Computed values

HSE gives EuHgGeSe4 (space group Ama2) a theoretical widest gap near the Fermi level of 1.244 eV, a theoretical gap between filled and empty levels of 1.244 eV and a largest spin moment on one atom of 6.946 μB. Measurements on EuHgGeSe4 (Ama2) find a band gap of 1.97 eV (UV-vis-NIR diffuse reflectance).

HSE gives Cd₂Hg₂SeTe₃ (space group Pmm2) a theoretical widest gap near the Fermi level of 0.545 eV and a theoretical gap between filled and empty levels of 0.545 eV.

HLE17 gives Br on the Cl site in CsVCl₆ (space group F4̄3m) (1 in every 24 substituted) a theoretical widest gap near the Fermi level of 0.782 eV and a theoretical gap between filled and empty levels of 0.782 eV.

HSE predicts that P substituting for O (site 3 of 4) in La3AlO6 (space group Cmc21) (1 in 24) has a theoretical widest gap near the Fermi level of 2.461 eV, a theoretical gap between filled and empty levels of 1.629 eV, a net spin moment of the cell of 1 μB and a largest spin moment on one atom of 0.415 μB.

r²SCAN predicts that YAgS₂ (space group C2/m) has a theoretical widest gap near the Fermi level of 2.407 eV and a theoretical gap between filled and empty levels of 2.407 eV.

HSE predicts that AgHgPS₄ (space group Pc) has a theoretical widest gap near the Fermi level of 2.572 eV and a theoretical gap between filled and empty levels of 2.572 eV. In the lab, it shows a band gap of 2.63 eV (optical band gap).

r²SCAN+D3(BJ)-ATM gives a neutral missing Li atom in LiVF₆ (space group C2/m) (32-site supercell) a theoretical widest gap near the Fermi level of 3.307 eV and a theoretical gap between filled and empty levels of 0.000 eV.

HSE predicts that Sb on the Se site in Gd₅Se₂O₁₀Br₃ (space group C2/m) (1 in every 4 substituted) has a theoretical widest gap near the Fermi level of 3.361 eV, a theoretical gap between filled and empty levels of 1.140 eV, a net spin moment of the cell of 71 μB and a largest spin moment on one atom of 6.850 μB.

DD-r²SCANH gives ScIn₃GaN₅ (space group R3m) a theoretical widest gap near the Fermi level of 1.623 eV and a theoretical gap between filled and empty levels of 1.623 eV.

DD-r²SCANH gives Si substituting for O (next to 1 Sn) in Ruddlesden-Popper Ba2SnO4 (space group I4/mmm) (1 in 20) a theoretical widest gap near the Fermi level of 2.817 eV, a theoretical gap between filled and empty levels of 2.817 eV, a net spin moment of the cell of 2 μB and a largest spin moment on one atom of 0.766 μB.

HSE gives As on the O site (site 1 of 4) in CuZnP₂O₇ (space group C2) (1 in every 28 substituted) a theoretical widest gap near the Fermi level of 1.940 eV, a theoretical gap between filled and empty levels of 1.893 eV, a net spin moment of the cell of 3 μB and a largest spin moment on one atom of 0.806 μB.

HSE06+D3(BJ) gives AlPSe3 (space group C2/m) a theoretical widest gap near the Fermi level of 1.395 eV and a theoretical gap between filled and empty levels of 1.395 eV.

PBE0 gives Bi on the Te site in CsLaTe₂ (space group P6₃/mmc) (Bi doping level: 6.25%) a theoretical widest gap near the Fermi level of 1.316 eV, a theoretical gap between filled and empty levels of 0.000 eV, a net spin moment of the cell of 1 μB and a largest spin moment on one atom of 0.343 μB.

r²SCAN0 gives Br on the Cl site in EuFCl (space group P4/nmm) (1 in every 8 substituted) a theoretical widest gap near the Fermi level of 3.682 eV, a theoretical gap between filled and empty levels of 3.682 eV, a net spin moment of the cell of 56 μB and a largest spin moment on one atom of 6.665 μB.

r²SCAN predicts that Se substituting for I in BaTeI (space group C2/m) (1 in 10) (remark: doubtful: the cells may be in different spin or electronic states, so their differences needn't come from the stated change) has a theoretical widest gap near the Fermi level of 1.086 eV.

r²SCAN predicts that a neutral Si vacancy in Cu2MnSiS4 (space group I-42m) (32-atom cell) has a theoretical widest gap near the Fermi level of 0.509 eV and a theoretical gap between filled and empty levels of 0.000 eV.

r²SCAN0 gives Ag substituting for Cu in stannite Cu2HgSiTe4 (space group I-42m) (1 in 8) a theoretical widest gap near the Fermi level of 1.549 eV and a theoretical gap between filled and empty levels of 1.549 eV.

MS0 predicts that a neutral missing Al atom (site 5 of 7) in Al₇P₅As₂ (space group R3m) (56-site supercell) (remark: doubtful: the moment doesn't fit the electron count, so bands are partly filled on this k-mesh) has a theoretical widest gap near the Fermi level of 1.185 eV and a theoretical gap between filled and empty levels of 0.000 eV.

N12 predicts that Nb substituting for Mg in MgSiO3 post-perovskite (space group Cmcm) (1 in 12) has a theoretical widest gap near the Fermi level of 3.942 eV and a theoretical gap between filled and empty levels of 0.750 eV. As measured, undoped MgSiO3 (enstatite, Pbca) has a band gap of 8.8 eV (300 K, normal-incidence specular reflectance).

HSE gives Al on the Si site (site 2 of 3) in Si₆CGe₅ (space group C2) (1 in every 24 substituted) a theoretical widest gap near the Fermi level of 0.550 eV and a theoretical gap between filled and empty levels of 0.000 eV.

RS-DDH predicts that a neutral O vacancy (next to 1 As and 1 Mn) in H2MnAsO5 (space group C2/c) (36-atom cell) (remark: not the ground state) has a theoretical widest gap near the Fermi level of 2.849 eV, a theoretical gap between filled and empty levels of 2.849 eV, a net spin moment of the cell of 16 μB and a largest spin moment on one atom of 3.483 μB.

evGW@r²SCAN predicts that Pt on the Sn site in NiSnF₆ (space group R3̄) (1 in every 4 substituted) has a theoretical widest gap near the Fermi level of 7.557 eV and a theoretical gap between filled and empty levels of 7.557 eV.

r²SCANh gives Pb on the Ga site in ScAg₂GaS₄ (space group I4̄) (1 in every 5 substituted) a theoretical widest gap near the Fermi level of 1.594 eV, a theoretical gap between filled and empty levels of 0.682 eV, a net spin moment of the cell of 1 μB and a largest spin moment on one atom of 0.120 μB.

DSH gives Ni₃Se₄O₁₀Cl₂ (space group C2/m) (remark: not the ground state) a theoretical widest gap near the Fermi level of 6.018 eV, a theoretical gap between filled and empty levels of 6.018 eV and a largest spin moment on one atom of 1.851 μB.